DFT results

SiSe₂ (Ibam, orthorhombic), at a pressure of 4 GPa; r2SCAN+rVV10; average volume per atom: 24 A^3/atom [experiment: SiSe2 (Ibam) at ambient pressure: volume = 28.25 Å³/atom (diffraction)]
RuPt₂Zn (I4̄m2, tetragonal); TM; average volume per atom: 14 A^3/atom
TlCdInI₆ (P312, trigonal); optB88-vdW; average volume per atom: 42 A^3/atom
InMnGaF₆ (P312, trigonal), biaxially strained by -3% in the (0001) plane; GGA-PBEsol; average volume per atom: 16 A^3/atom
ScSH (P6̄m2, hexagonal); DFT-LDA; average volume per atom: 12 A^3/atom
CaZnAsCl (R-3m); HSE06+D3(BJ); average volume per atom: 22 A^3/atom
ordered HgSe₀.₇₅S₀.₂₅ (Amm2, orthorhombic), ε_[010] = -3%, uniaxial; AM05; average volume per atom: 29 A^3/atom
Re₃Si₄ (I4/mmm, tetragonal), at a pressure of 8 GPa; GGA-PBEsol; average volume per atom: 13 A^3/atom
HgGaBr4 (P-1), at 6 GPa; r2SCAN+D3(BJ); average volume per atom: 25 A^3/atom
SnSi2P3 (P1); r2SCAN+rVV10; average volume per atom: 23 A^3/atom
RbLiZrF6 (P312); PET-MAD-S 1.6 (machine-learned potential); average volume per atom: 17 A^3/atom
K₂PbSeTe (P2₁/m, monoclinic); r²SCAN; average volume per atom: 41 A^3/atom